Calculated properties

Within BLYP, rhombohedral Zr2CN in R3m, No. 160 is found to have a formation energy of -1.1 eV per atom. trigonal Zr2P2S in P-3m1, No. 164 was studied in DFT-PBE, where its formation energy equals -1.0 eV per atom. Within PET-OMAD-S (machine-learned potential), tetragonal CdKSb in P4/nmm, No. 129 is found to have a formation energy of -0.4 eV per atom. trigonal VTi2CN2 in P3m1, No. 156 was studied in DFT-PBEsol, where its formation energy equals -1.4 eV per atom. Within PET-OMAD-S (machine-learned potential), tetragonal Al4CuIr in I422, No. 97 is found to have a formation energy of -0.4 eV per atom. hexagonal VTa2N3 in P-62m, No. 189 was studied in DFT-r2SCAN, where its formation energy equals -1.3 eV per atom. GaAl2As3 in P3m1 was studied in DFT-PBE, where its formation energy equals -0.4 eV per atom. In experiments on SiO2 (P41212), the formation enthalpy is -908.3 kJ/mol, or -3.138 eV/atom (298 K). alpha-cristobalite silica was studied in DFT-r2SCAN (remark: doubtful: it includes the strain energy of another functional's geometry), where its formation energy equals -3.1 eV per atom.